DFT results

| Formula | Space group | System | Functional | Remark | Result | observed |
|---|---|---|---|---|---|---|
| MgMo2Si2(100) | P4/mbm | slab thickness = 13.2 Å | LDA | - | WF 4.6 eV | - |
| La2Sn5 | P2/m | Hf substituting for La (12-fold site), 1 in 8 | HSE06 | doubtful: this method may have relaxed the cell to another structure than the given one | substitution energy E_sub 2.5 eV | - |
| RhSb3Se3S5 | Cm | - | r2SCAN+D3(BJ) | - | average bond length from S to its 3 closest atoms 2.533 angstrom; average bond length from Se to its 3 closest atoms 2.698 angstrom | - |
| KCuS | Pnma | - | r2SCAN | - | electron band mass 0.52 m0 | - |
| CoPt2(100) | I4/mmm | slab thickness = 5.4 Å | vdW-DF-cx | - | density of electronic states g(E) within roughly 0.2 eV on either side of the Fermi level 1.168 states/eV per atom; spin polarization ratio near the Fermi energy -40.76 %; maximum atom-resolved spin moment 2.095 μB | - |
| PtCu3(0001) | P63/mmc | slab thickness = 8.4 Å | r2SCAN+SOC | - | surface energy per unit area 1.6 J/m2 | - |
| pyrite-type magnesium peroxide | - | B-for-O substitution, B doping level: 12.5% | evGW0@r2SCAN | - | computed width of the largest electronic gap close to E_F 3.198 eV; computed highest occupied to lowest unoccupied eigenvalue gap 3.198 eV | MgO2 (Pa-3): optical gap 4.41 eV (nanostructure, UV-Vis absorption) |
| strontium dialuminate | C2/c | Y-for-Sr substitution, 1 out of 4 | HSE06 | - | computed width of the largest electronic gap close to E_F 5.311 eV; computed highest occupied to lowest unoccupied eigenvalue gap 0.000 eV | SrAl4O7 (C2/c): optical gap 5.11 eV (powder, doped with 15% Dy3+, combustion synthesis, UV absorption) |